Calculated properties

AM05 run on tetragonal Se2Sr2Te in I4/mmm, #139, pressure: 3 GPa finished: volume per atom = 28.0 Å^3/atom
r²SCAN run on Sc2PtPdGa2 in P-6m2 finished: volume per atom = 17.1 Å^3/atom
SevenNet-0 (machine-learned potential) run on Na3SeO4F in I4/mcm finished: volume per atom = 13.9 Å^3/atom
GGA-PBEsol run on trigonal Cl6Hf2Li in P-31m, #162, pressure: 2 GPa finished: volume per atom = 20.0 Å^3/atom
GGA-PBEsol run on Ta4CrFe3 in I4/mmm, I4/mmm order with 50% unlike pairs finished: volume per atom = 13.9 Å^3/atom
GGA-PBEsol run on tetragonal CoPd4 in I4/m, #87, ↑↓↑↓ spin stacking of (101) planes finished: volume per atom = 13.9 Å^3/atom
PET-OMat-S+D3(BJ) (machine-learned potential) run on monoclinic F4Sn in C2/c, #15, pressure: 1 GPa finished: volume per atom = 11.8 Å^3/atom [measured: F4Sn (I4/mmm) at ambient pressure: volume = 13.01 Å³/atom (diffraction)]
MACE-MPA-0 (machine-learned potential) run on tetragonal CoLaSb2 in P4/nmm, #129 finished: volume per atom = 24.7 Å^3/atom
r²SCAN run on hexagonal GaSnTi4 in P-6m2, #187 finished: volume per atom = 17.2 Å^3/atom
GGA-PBEsol run on monoclinic Cu7O4Tl in C2/m, #12 finished: volume per atom = 14.1 Å^3/atom
r²SCAN+D3(BJ)-ATM run on tetragonal NbSbTiZr in I4/mmm, #139 finished: volume per atom = 19.4 Å^3/atom
r²SCAN run on BaAl2PbO6 in R-3 finished: volume per atom = 14.9 Å^3/atom